Simulation summary

rutile NbO₂ in P4₂/mnm by PBEsol => volume 11.6 Å³/atom; vs measured: NbO2 (I41/a): volume 11.69 Å³/atom (diffraction)
Ga3Al2P2Sb3 in R3m by PBE+D3 => volume 25.7 Å³/atom